DFT results

Formula & Symmetry & System & Functional & Remark & Highest phonon wavenumber at q = 0 (without LO–TO splitting) [cm^-1] & expt. \\
\hline
CaAuHg₃ & I4mm & lattice parameters set to CaAuZn₃ values & r²SCAN & without LO-TO splitting & 264 & - \\
L12 ZrPt3 & Pm-3m & - & DFT-LDA & without LO-TO splitting & 190 & - \\
AlS & P6₃/mmc & - & optPBE-vdW & without LO-TO splitting & 486 & - \\
Ag₂ZnSiO₄ & Pc & (001) biaxial strain, ε∥ = +3%, ε⊥ = 0 & PET-MAD-S 1.6 (machine-learned potential) & without LO-TO splitting & 873 & - \\
MgLi4P2 & P42/mnm & - & GGA-PBEsol & without LO-TO splitting & 563 & - \\
1T-HfSe₂ & P3̄m1 & - & r2SCAN+rVV10 & without LO-TO splitting & 221 & - \\
WCuSe₂ & P6₃mc & - & PET-OMat-S (machine-learned potential) & without LO-TO splitting & 256 & - \\
HgSbP & Cm & -0.8% uniaxial strain parallel to [010] & r2SCAN+D3(BJ) & without LO-TO splitting & 358 & - \\
SnTa2O6 & C2/c & - & PET-OMAD-S (machine-learned potential) & without LO-TO splitting & 890 & - \\
Hf₃Pt₂SSe₉ & P3m1 & +1% uniaxial strain parallel to [11̄00] & rVV10 & without LO-TO splitting & 282 & - \\
Pb₂Cd₂S₃Se & R3̄m & +1.2% shear deformation between [11̄00] and [0001] & r²SCAN & without LO-TO splitting & 251 & - \\
TiHf₂ & Cmmm & - & GGA-PBEsol & without LO-TO splitting & 178 & - \\
BaSrCaAs2 & Cmc21 & - & r²SCAN & without LO-TO splitting & 241 & - \\
K₂Mg₂Si₂O₇ & P3̄1m & at a pressure of 1.5 GPa & r²SCAN & without LO-TO splitting & 945 & - \\
GeSi₂C₂Sn & I4̄m2 & - & HISS & without LO-TO splitting & 722 & - \\
Li₂InGaTe₄ & I4̄ & - & r²SCAN & without LO-TO splitting & 322 & - \\
Na₃Ba₃AsSb₂ & P6̄2m & - & HSE & without LO-TO splitting & 175 & - \\
beta-HgS & - & biaxially strained by +3% in the (001) plane & GGA-PBEsol & without LO-TO splitting & 173 & HgS (F-43m): highest zone-centre phonon = 177 cm⁻¹ (film, optical spectra) \\
CsTlGeCl₅Br & Imm2 & - & HSE & without LO-TO splitting & 308 & - \\
Zr3TiO8 & P-43m & - & r²SCAN & without LO-TO splitting & 743 & - \\
Cu₂GaBS₄ & I4̄ & +3% uniaxial strain parallel to [100] & PET-OMAD-S+D3(BJ) (machine-learned potential) & without LO-TO splitting & 632 & - \\
AlSnTe₃ & P3̄1m & biaxially strained by +2% in the (0001) plane & rVV10 & without LO-TO splitting & 234 & - \\
RbMg4P2As & P4/mmm & +2.4% uniaxial strain along [100] & DFT-LDA & without LO-TO splitting & 359 & - \\
Mg₂Y₂LuIn & P3̄m1 & biaxially strained by +0.75% in the (0001) plane & r²SCAN & without LO-TO splitting & 243 & - \\
TiGeO₄ & I4̄m2 & lattice parameters set to TiSnO₄ values & GGA-PBEsol & without LO-TO splitting & 605 & - \\
KPbIrH6 & P3m1 & - & GGA-PBEsol & without LO-TO splitting & 2019 & - \\
AsSBr & P6₃mc & - & rev-vdW-DF2 & without LO-TO splitting & 320 & - \\
I₂Br & C2 & - & HSE06+D3 & doubtful: it relaxed to a cell whose proportions differ from the given one's by over 8%; without LO-TO splitting & 179 & - \\
tetragonal CaWO₄ & - & -3% uniaxial strain parallel to [001] & r²SCAN & without LO-TO splitting & 927 & unstrained CaWO4 (scheelite, I41/a): highest zone-centre phonon = 912 cm⁻¹ (quoted from earlier observation) \\
Ge₂SiN₄ & R3m & - & GGA-PBEsol & without LO-TO splitting & 879 & - \\
LaYAl₂In₂ & P3̄m1 & - & PET-OMAD-S (machine-learned potential) & without LO-TO splitting & 306 & - \\
TiCuAl & Imma & - & r²SCAN & without LO-TO splitting & 498 & - \\